When tetragonal BeCdSi2P4 in I-4 is calculated with PBE, the calculated band-gap energy is 1.37 eV.

When rhombohedral La2Ir5B2 (lanthanum iridium boride) in R-3m is calculated with r2SCAN, the compression modulus is 208 GPa.

When tetragonal K3SbO4 in I-42m is calculated with PBE, the volume per atom is 22.8 Å³ per atom.

When monoclinic Fe(OH)2F in Cc is calculated with r2SCAN+U, the enthalpy of formation is -1.62 eV per atom.

We ran r2SCAN on RbLi2YF6 in C2/m and found that its calculated Eg (direct) is 7.69 eV.

When orthorhombic ZrTi3Be2B2 (zirconium titanium beryllium boride) in Pmm2 is calculated with r2SCAN, the volume per atom is 12.5 Å³ per atom.

When hexagonal Ba3Al5 intermetallic in P63/mmc is calculated with r2SCAN, the calculated density is 3.87 g/cm^3, the energy relative to the most stable decomposition products is 4 meV/atom, the cohesive energy per atom is 3.30 eV per atom and the D(EF) is 0.42 per eV per atom.

When Mg2ZrI6 in P21/m is calculated with HSE06, the calculated Eg (direct) is 0.67 eV.

We ran r2SCAN on rhombohedral TlAgF6 (thallium silver fluoride) in R-3 and found that its enthalpy of formation is -1.54 eV per atom.

When orthorhombic MnCoSn intermetallic in Cmcm is calculated with r2SCAN, the volume per atom is 15.4 Å³ per atom.

We ran r2SCAN+U fit to orders on monoclinic CoMn2F6 (cobalt manganese fluoride) in C2/m (transition: Curie) and found that its Curie–Weiss temperature ΘCW from exchange parameters fitted to magnetic orderings is -62 K.

We ran r2SCAN on Li3Hg in Pnma and found that its volume per atom is 19.9 Å³ per atom. Experiment gives Li3Hg (Fm-3m) a volume of 17.65 Å³/atom (diffraction).